Simulation summary

Ti2Mo2C3 (C2/m), +1.5% biaxial strain in the (001) plane; DFT (PBEsol); mean atomic volume: 11.3 Å3/atom
orthorhombic HfIrCu (Cmcm); DFT (r2SCAN); mean atomic volume: 16.1 Å3/atom
Ag2CdGeCl6 (R3); WC; mean atomic volume: 23.2 Å3/atom
cubic La3SnO (Pm-3m), (001) biaxial strain, ε = -0.8%; SevenNet-0 (machine-learned potential); mean atomic volume: 25.9 Å3/atom
Ag2Au (I4/mmm), +2% biaxial strain in the (001) plane; SCAN; mean atomic volume: 17.1 Å3/atom
trigonal LaHfNbO6 (P-31c), (0001) biaxial strain, ε = +0.5%; DFT (r2SCAN); mean atomic volume: 14.4 Å3/atom
chalcopyrite CuInSe2 (I-42d); r2SCAN+SOC; mean atomic volume: 24.6 Å3/atom; vs experiment: volume = 24.24 Å³/atom (diffraction)
monoclinic In2AlGaS2Se2 (Pm); PET-MAD-S 1.6+D3(BJ) (machine-learned potential); mean atomic volume: 25.3 Å3/atom
orthorhombic ZrGeS3Se (Cmc2_1); optB86b-vdW; mean atomic volume: 22.3 Å3/atom
CdAlAsSe (R3m), -2% biaxial strain in the (0001) plane; SCAN; mean atomic volume: 24.6 Å3/atom
tetragonal AuSiP2 (P-4m2); DFT-LDA; mean atomic volume: 19.0 Å3/atom
trigonal InAl2As3 (P3m1); DFT (PBEsol); mean atomic volume: 24.6 Å3/atom